Simulation summary

At the HSE06 level, the (100) surface of FeB (space group Cmcm) (4.2 Å film) shows an electronic density of states near the Fermi level (within about 0.2 eV) of 0.314 states/eV per atom, an electron spin polarization in an energy window around E$_F$ of -12.40 % and a maximum atom-resolved spin moment of 2.816 Bohr magnetons. At the vdW-DF3-opt1 level, the (001) facet of TiNb$_4$C$_4$ (space group #87) (slab thickness = 4.4 Å) shows a surface energy γ of 2.21 J m-2. At the r2SCANh level, a substitutional Ge impurity at the Bi site (site 2 of 2) in triclinic bismuth tantalate (1 of 4 replaced) shows a calculated largest gap near E$_F$ of 2.045 eV, a calculated energy separation between the highest filled and lowest empty states of 2.045 eV, a total spin magnetic moment of the cell of 1 Bohr magnetons and a maximum atom-resolved spin moment of 0.204 Bohr magnetons. Experimentally, undoped BiTaO4 (P-1) has a band gap of 2.77 eV (powder, UV-visible diffuse reflectance). According to rev-vdW-DF2, PdNb$_2$Te$_5$Se (space group #8) has a calculated band gap of 0.00 eV. At the HSE06 level, a (101) thin film of LaSc$_5$Zn$_4$ (slab thickness of about 10 Å, surface indexed in the ordered cell) shows a workfunction of 3.52 eV. According to vdW-DF-C09, a (001) thin film of VFe$_2$Pt$_2$ (film thickness ca. 8 Å, Miller indices {110} in the underlying tetragonal lattice, Ni substitution at the outermost Pt positions) (remark: doubtful) has a total magnetic moment per atom of 0.80 Bohr magnetons per atom. According to r2SCAN, the (010) facet of ZnInGeAs$_3$ (space group #8) (slab thickness = 4.1 Å) has a mean nearest-neighbor separation of 2.407 Å, a geometric slab thickness excluding atomic radii of 2.662 Å and a minimum distance between any two atoms of 2.331 Å. According to HSE06, a (100) thin film of MgAg$_2$Cu (t$_{film}$ ≈ 10 Å, surface ∥ parent {110}_tet) (remark: doubtful: the k-mesh, or the interpolation on it, may be too coarse) has a workfunction of 3.93 eV. At the r2SCAN level, the (100) surface plane of tetragonal CeCu2Si2 (space group I4/mmm, no. 139) (8.1 Å thick layer) shows a surface energy γ of 1.76 J m-2. At the AM05 level, CsRbIrClBr$_5$ (space group #44) (remark: doubtful: the smearing may have much effect on the result) shows an electron spin polarization in an energy window around E$_F$ of -30.43 % and a maximum atom-resolved spin moment of 0.623 Bohr magnetons. According to PET-MAD-S 1.6 (machine-learned potential), MgY3Pd2CuAl2 (space group Amm2) has a lowest zone-centre optic mode frequency (negative when imaginary) of 87.77 cm⁻¹. At the PBEsol level, Ru2InPb3 (space group Fmmm) shows a volume of 22.9 Å³/atom. At the r2SCAN level, Ag substituting for In (5-fold site) in SrMgIn3 (space group I-4m2) (1 in 15) shows a substitution energy of 0.15 eV. According to PET-OMAD-S (machine-learned potential), the (100) facet of Ca$_2$Mg$_5$Y (space group #139) (slab thickness = 13.3 Å) has a surface energy γ of 0.64 J m-2. According to SevenNet-l3i5 (machine-learned potential), the (110) facet of Nb$_2$Ti$_3$C$_5$ (space group #12) (slab thickness = 8.7 Å) has a surface energy γ of 3.32 J m-2. At the MGGAC level, the (001) facet of V$_2$Pt (space group #69) (slab thickness = 5.9 Å) shows a calculated band gap of 0.00 eV.